Simulation summary

Calculations on SrMgSeTe in R3m with PET-OMat-S (machine-learned potential) yield a compression modulus of 42 GPa.

With PET-OMAD-S (machine-learned potential), we obtain for ordered Ge0.3Si0.7 in R3m a compression modulus of 81 GPa.

Calculations on InTe in P6_3/mmc (at 2 GPa) with PET-OMat-S+D3(BJ) (machine-learned potential) yield a compression modulus of 35 GPa. When InTe (I4/mcm) is measured, the bulk modulus is 28.7 GPa (high-pressure diffraction).

Calculations on MgZnSn2O6 in R3 with PBEsol yield a compression modulus of 156 GPa.